{"formula": "GaBrF", "sg": "P-1", "xc": "evGW0@PBEsol", "calculated electronic band gap [eV]": 4.73}
{"formula": "TiNbRu2Co2", "sg": "Imm2, No. 44", "case": "+1.5% biaxial strain in the (010) plane", "xc": "r²SCAN+rVV10", "calculated electronic band gap [eV]": 0.00}
{"formula": "Ga2InB3N6", "sg": "P-62m, No. 189", "xc": "M06", "calculated electronic band gap [eV]": 2.80}
{"formula": "Sn4S4SeTe3", "sg": "P3m1, No. 156", "case": "-1% biaxial strain in the (0001) plane", "xc": "r²SCAN+D3(BJ)", "calculated electronic band gap [eV]": 0.00}
{"formula": "AlB2-type VB2", "sg": "P6/mmm", "xc": "DFT-HSE06", "calculated electronic band gap [eV]": 0.00, "observed": "band gap = 0 eV (a metal, no gap)"}
{"formula": "ordered Ge1.5Si1.5N4", "sg": "R3, No. 146", "case": "+3% uniaxial strain along [0001]", "xc": "evGW@r²SCAN", "calculated electronic band gap [eV]": 5.13}
{"formula": "TiTaO4", "sg": "I-4m2, No. 119", "case": "-0.8% biaxial strain in the (001) plane", "xc": "DFT-r2SCAN", "calculated electronic band gap [eV]": 0.00}
{"formula": "SnGe5Se5Te", "sg": "P3m1, No. 156", "xc": "HSE12s", "calculated electronic band gap [eV]": 0.51}
{"formula": "Cu2HgSiSe4", "sg": "I-42m, No. 121", "xc": "DFT-HSE06", "calculated electronic band gap [eV]": 1.03}
{"formula": "Zn5HgSe3Te3", "sg": "P3m1, No. 156", "case": "at 0.5 GPa", "xc": "HSE12", "calculated electronic band gap [eV]": 1.54}
{"formula": "TaRh", "sg": "P4/mmm, No. 123", "xc": "PBEsol+SOC", "calculated electronic band gap [eV]": 0.00, "observed": "TaRh (phase not stated): band gap = 0 eV (a metal, no gap)"}
{"formula": "4H-ZnS", "sg": "P63mc", "case": "+5.4% shear strain between [0001] and [1-100]", "xc": "DFT (LDA)", "calculated electronic band gap [eV]": 1.73, "observed": "unstrained ZnS (4H, P63mc): band gap = 3.85 eV"}
{"formula": "Ga2Al4P3Sb3", "sg": "P-4m2", "case": "-2.4% biaxial strain in the (001) plane", "xc": "HSE12s", "calculated electronic band gap [eV]": 0.93}
{"formula": "rorisite (CaFCl)", "sg": "P4/nmm, No. 129", "case": "+1.2% biaxial strain in the (001) plane", "xc": "evGW@r²SCAN", "calculated electronic band gap [eV]": 10.17}
{"formula": "Pd5NiGe4", "sg": "Pm", "case": "+0.75% uniaxial strain along [100]", "xc": "HSE12s", "calculated electronic band gap [eV]": 0.00}
{"formula": "TiPt2Al", "sg": "Fm-3m, No. 225", "xc": "DFT-HSE06", "calculated electronic band gap [eV]": 0.00}
{"formula": "Ag2AsOF5", "sg": "Imm2, No. 44", "case": "-1% biaxial strain in the (001) plane", "xc": "DD-RSH-CAM", "calculated electronic band gap [eV]": 6.46}
{"formula": "Ba2SrWO6", "sg": "C2/m, No. 12", "xc": "DFT-r2SCAN", "calculated electronic band gap [eV]": 3.28}
{"formula": "fcc Co", "case": "spins parallel", "xc": "WC", "calculated electronic band gap [eV]": 0.00, "observed": "Co (A1, Fm-3m): band gap = 0 eV (metallic, no gap)"}
{"formula": "cubic Hf3N4", "sg": "I-43d, No. 220", "case": "+1.2% uniaxial strain along [111]", "xc": "DFT-HSE06", "calculated electronic band gap [eV]": 1.95, "observed": "unstrained Hf3N4 (I-43d): band gap = 2.05 eV (soft X-ray absorption and emission spectroscopy)"}
{"formula": "SbRuO3", "sg": "Pm-3m, No. 221", "xc": "revTPSS", "calculated electronic band gap [eV]": 0.00}
{"formula": "Pt5SnSb", "sg": "P4/mmm, No. 123", "case": "at 3 GPa", "xc": "DFT (LDA)", "calculated electronic band gap [eV]": 0.00}
{"formula": "Fe2O", "sg": "P-3m1, No. 164", "xc": "DFT-r2SCAN", "calculated electronic band gap [eV]": 0.00}
{"formula": "Pb5SnS3Te3", "sg": "P3m1", "xc": "r²SCANh", "calculated electronic band gap [eV]": 0.96}
{"formula": "C2Cl3N", "sg": "P2_1/c, No. 14", "case": "at 1.5 GPa", "xc": "B3LYP", "calculated electronic band gap [eV]": 6.12}
{"formula": "ordered Si0.5Sn0.5", "sg": "P4_122, No. 91", "case": "+5.4% shear strain between [100] and [001]", "xc": "DFT-r2SCAN", "calculated electronic band gap [eV]": 0.00}
{"formula": "In3Al2N4Sb", "sg": "R3m, No. 160", "case": "at 3 GPa", "xc": "HLE17", "calculated electronic band gap [eV]": 0.00}
{"formula": "TaW2Pt", "sg": "Fm-3m, No. 225", "xc": "DFT-HSE06", "calculated electronic band gap [eV]": 0.00}
{"formula": "Pb2CdSnS4", "sg": "Imm2, No. 44", "xc": "DFT-PBEsol", "calculated electronic band gap [eV]": 0.00}
{"formula": "InS", "case": "2D sheet", "xc": "HSE06@PBE", "calculated electronic band gap [eV]": 2.56}
{"formula": "Sc2Ni9Ga", "sg": "P4/mmm, No. 123", "case": "-1.2% biaxial strain in the (001) plane", "xc": "HSEsol", "calculated electronic band gap [eV]": 0.00}
{"formula": "LaPdZn", "sg": "Pnma, No. 62", "xc": "DFT-r2SCAN", "calculated electronic band gap [eV]": 0.00}